Calculated properties

At the evGW0@r2SCAN level, ordered In0.8Al0.2P in I-4 shows a calculated band gap of 1.90 eV. Experiment gives In0.8Al0.2P (P63mc) a band gap of 1.8 eV (nanostructure, 300 K, broad cathodoluminescence peak assigned to the shell).
At the GGA-PBEsol level, gamma-TeO2 in P212121 (+1.5% shear strain between [010] and [001]) (remark: without LO-TO splitting) shows a highest zone-center phonon frequency of 776 cm-1. In the lab, TeO2 (P41212) shows a highest zone-centre phonon of 786 cm⁻¹ (at 85 K, by Raman scattering, on a single crystal).
According to LDA (VWN), Co2RhNi3Cd6 in Immm has a net magnetic moment of 0.00 μB/atom.
At the r2SCAN+SOC level, BiBr2Ca4P in P2/m (remark: doubtful) shows a mean electron effective mass of 0.40 m_e.
At the GFN1-xTB (tight binding) level, ordered Sn0.25Si0.75 in Pmm2 shows a volume of 24.0 Å³/atom.
At the MACE-MPA-0 (machine-learned potential) level, KO2Rh in R3m shows an elastic constant C44 of 21.00 GPa, a Poisson's ratio (Hill average) of 0.330, a longitudinal speed of sound in a polycrystal of 5.281 km/s, a transverse speed of sound in a polycrystal of 2.659 km/s and an elastic Debye temperature of 373.2 K.
At the r²SCAN level, Al3HfNi4 in P4/mmm shows a formation energy of -0.61 eV/atom.
According to HSE, AsCaCdSbSr in Cmc21 (+2% strain applied along the [100] axis) has a lattice constant a of 4.612 Å, a lattice constant b of 17.09 Å, a lattice constant c of 7.579 Å, a density of 4.856 g/cm³, a mean distance to the nearest neighbour of 2.900 Å and a shortest distance from Sb to its first shell of neighbours of 2.940 Å.
At the GGA-PBEsol level, Ba2CuF2O2 in I4/mmm ([110], [001] shear strain component = +5.4%) (remark: without LO-TO splitting) shows a highest zone-center phonon frequency of 540 cm-1.
According to HSE, CaMoB4 in P6/mmm has a calculated band gap of 0.00 eV.
At the GGA-PBEsol level, Cd3HgMg2S3Te3 in P31m (remark: doubtful: the gap is so narrow that the bands may be inverted) shows a mean electron effective mass of 0.09 m_e.
At the r²SCAN level, TiCu in Pmma shows a lowest optical phonon at the zone centre (negative if imaginary) of 108.7 cm⁻¹.
At the HSE03 level, Hf2S5SeTi in P1 shows a hole mass (harmonic mean over directions) of 0.649 m_e.
According to r²SCAN, Al2O6W in P-31m has a volume of 9.3 Å³/atom.
At the r²SCAN level, As2In3P in I4/mmm shows a density of states within about 0.2 eV of the Fermi level of 0.505 states/eV per atom.
At the r²SCAN level, Cs2I5In2K in C2/m shows a hole mass (harmonic mean over directions) of 2.041 m_e, a shear modulus (Hill average) of 4.64 GPa, a Young's modulus (Hill average) of 12.18 GPa, a highest zone-centre vibration of the computed cell of 106.0 cm⁻¹, an energy of mixing from Cs3In2I5 and K3In2I5 in the C2/m structure of 1.508 meV/atom and a Poisson's ratio (Hill average) of 0.314.
According to r2SCAN+rVV10, NbTiVW in F-43m (biaxial ε∥ = +0.75%, (001) plane) has a volume of 15.9 Å³/atom.
At the r²SCAN level, NiTi in P21/m (-1% uniaxial strain along [100]) shows a lowest optical phonon at the zone centre (negative if imaginary) of 155.8 cm⁻¹.
According to HSE, La2IrGaSb in P4/mmm (on the lattice of La2CoGaSb) has a density of states within about 0.2 eV of the Fermi level of 0.405 states/eV per atom.
According to GGA-PBEsol, Ba3B2Sn3O12 in P-62m (on the lattice of Ba3B2Ti3O12) has a static dielectric constant of 13.8.
According to r2SCAN+D4+SOC, Cd3SeTe5Zn3 in P3m1 has a calculated smallest direct gap of 0.485 eV.
At the r²SCAN level, Hf2O6PbSn in R3m shows a formation energy of -2.73 eV/atom.
According to PET-MAD-S 1.6 (machine-learned potential), MgIn2Se4 (magnesium indium selenide) in I-4 has a formation energy of -0.93 eV/atom.
According to HSE, CaF6Mn in R-3 (-4.5% strain applied along the [0001] axis) has a net magnetic moment of 0.38 μB/atom.